Calculated properties

B1 potassium fluoride / DFT (PBE) / Poisson's ratio (Hill average) 0.262 / longitudinal speed of sound in a polycrystal 4.645 km/s / transverse speed of sound in a polycrystal 2.636 km/s / elastic Debye temperature 322.1 K [experimental value: Poisson's ratio = 0.27 (rock salt, 298 K, Hill average of single-crystal constants, ultrasonic pulse), longitudinal speed of sound = 4.64 km/s (at 298 K), transverse speed of sound = 2.587 km/s (298 K), Debye temperature = 340 K (calorimetric)]
β-LiAl in Fd-3m, +2% biaxial strain in the (001) plane, other dimensions held / r2SCAN meta-GGA / calculated band gap 0.00 eV [experimental value: unstrained LiAl (NaTl type, Fd-3m): band gap = 0 eV (metallic, no gap)]
Au (gold), biaxially strained by +1.5% in the (110) plane / DFT (PBEsol) / density 19.00 g/cm³ / mean distance to the nearest neighbour 2.836 Å / shortest distance from Au to its first shell of neighbours 2.836 Å / longest distance from Au to its first shell of neighbours 2.930 Å / strain normal to the (110) plane -1.754 % [experimental value: unstrained Au (Fm-3m): density = 19.3 g/cm³ (pure)]
perovskite KMgF3 in Pm-3m / DFT (PBE) / volume 13.3 Å³ per atom [experimental value: volume = 12.67 Å³/atom (diffraction)]